DFT results

HSE06 run on AgLa₂Sn₃ (Cm) finished: calculated band gap = 0.00 eV
WC run on ScZrSi2Sb2 (P4mm) finished: calculated band gap = 0.00 eV
GFN1-xTB (tight binding) run on zinc-blende SiGe (F-43m), +2.25% uniaxial strain along [110], other dimensions held finished: lowest optical phonon at the zone centre (negative if imaginary) = 311.8 cm⁻¹
HLE17 run on In₂O₆Zn₃ (R3m), +3% equibiaxial strain in (0001) finished: calculated smallest direct gap = 1.880 eV; vs measured: unstrained In2O6Zn3 (lamellar, wurtzite-type ZnO slabs interspersed with InO3 lamella, R-3m): band gap 2.6 eV
PBEsol run on HgNa₂SiTe₄ (I-42m) (remark: doubtful: the gap is so narrow that the bands may be inverted) finished: hole mass (harmonic mean over directions) = 0.806 m_e
PBEsol run on NiPd₅ (P-62m) finished: lowest optical phonon at the zone centre (negative if imaginary) = 90.30 cm⁻¹
PBEsol+U run on HgZnSe2 (R3m) finished: volume = 25.3 Å³/atom
PBEsol run on ordered BeSe₀.₄Te₀.₆ (I-4m2) finished: mean electron effective mass = 0.40 m_e
PBEsol run on Cr₇Mo (I4/mmm), (001) biaxial strain, ε∥ = +2%, ε⊥ = 0 finished: lowest optical phonon at the zone centre (negative if imaginary) = 159.8 cm⁻¹
PBEsol run on GeO₄Pt (I4₁md) (remark: without LO-TO splitting) finished: highest zone-center phonon frequency = 818 cm-1
rev-vdW-DF2 run on MoSi (Pm-3m) finished: density of states within about 0.2 eV of the Fermi level = 1.157 states/eV per atom, mean Fermi velocity = 4.538 10⁵ m/s
PBEsol run on CGe₅Sn₂ (Cmm2), +0.8% equibiaxial strain in (100) (remark: without LO-TO splitting) finished: highest zone-center phonon frequency = 477 cm-1
PBEsol run on GaHfSb (P4/nmm) finished: density of states within about 0.4 eV of the Fermi level = 0.692 states/eV per atom, highest zone-centre vibration of the computed cell = 185.6 cm⁻¹
HSE06 run on O₄Pb₃Zn (Pmm2), at the lattice parameters of ZnSn₃O₄ finished: calculated band gap = 1.86 eV
PET-MAD-S 1.6 (machine-learned potential) run on B2AsSb (R3m), +1.5% uniaxial strain along [1-100] finished: mean lattice thermal conductivity at 300 K = 247.2 W/(m K), lattice thermal conductivity across the c axis at 300 K = 291.7 W/(m K), lattice thermal conductivity along the c axis at 300 K = 158.2 W/(m K), mean lattice thermal conductivity at 300 K with a single isotope of each element = 304.8 W/(m K)
LDA run on VMo (P4/nmm) (remark: without LO-TO splitting) finished: highest zone-center phonon frequency = 332 cm-1
PBEsol run on SrScInO4 (Cmc21) finished: static dielectric constant = 20.6
r2SCAN run on SeTi₂ (P6₃/mmc), at the lattice parameters of Ti₂Te finished: lowest optical phonon at the zone centre (negative if imaginary) = 84.02 cm⁻¹
DD-r²SCANH+SOC run on ordered Hg₀.₂₅Zn₀.₇₅Se₀.₂₅Te₀.₇₅ (Amm2) finished: calculated band gap = 0.87 eV
PBEsol run on V3W5 (Im-3m), +0.75% biaxial strain in the (110) plane finished: lowest optical phonon at the zone centre (negative if imaginary) = 147.9 cm⁻¹
PET-MAD-S 1.6 (machine-learned potential) run on C₂SeSnV₄ (P-6m2) finished: elastic constant C44 = 90.08 GPa, Poisson's ratio (Hill average) = 0.254, longitudinal speed of sound in a polycrystal = 6.300 km/s, transverse speed of sound in a polycrystal = 3.619 km/s, elastic Debye temperature = 510.9 K
rSCAN run on Al₃Sc₂Zn (R-3m) (remark: doubtful: it includes the strain energy of another functional's geometry) finished: formation energy = -0.53 eV/atom
MS0 run on Sc4AsP2Te (Cmmm) finished: density of states within about 0.2 eV of the Fermi level = 0.244 states/eV per atom
r2SCAN run on Sn2Cd3Se2Te3 (R3m) finished: density = 6.718 g/cm³, mean distance to the nearest neighbour = 2.985 Å, lattice constant a = 4.274 Å, lattice constant c = 52.28 Å, mean distance from the Cd site to its first shell of neighbours = 2.965 Å
HSE06 run on LiIn2BiI6 (R3) finished: formation energy = -0.74 eV/atom
r2SCAN run on MgScPtAu (F-43m) finished: density = 10.95 g/cm³, mean distance to the nearest neighbour = 2.832 Å, lattice constant a = 6.540 Å, mean distance from the Au site to its 8 nearest neighbours = 2.832 Å
r²SCAN+D4 run on ordered Ba₀.₂Ca₀.₈O (C2/m), at the lattice parameters of BaSr₄O₅ finished: calculated smallest direct gap = 3.821 eV
HISS run on ordered Sn₀.₅Ge₀.₅Te₁.₇₅Se₀.₂₅ (P1) (remark: doubtful: it relaxed to a cell whose proportions differ from the given one's by over 8%) finished: hole mass (harmonic mean over directions) = 0.336 m_e, energy of mixing from SnGeSe4 and SnGeTe4 in the P-42c structure = 2.985 meV/atom
vdW-DF3-opt1 run on AlBaGa₂Mg₄ (P4/mmm) finished: formation energy = -0.22 eV/atom
HSE06 run on Mg4TeO7 (R3) (remark: doubtful: it includes the strain energy of another functional's geometry) finished: formation energy = -1.38 eV/atom
PET-OMat-S (machine-learned potential) run on GaIn₂P₃ (R3) finished: volume = 24.5 Å³/atom
LDA run on D019 Co₃Mo (remark: doubtful) finished: volume = 10.8 Å³/atom; vs measured: volume 11.69 Å³/atom (diffraction)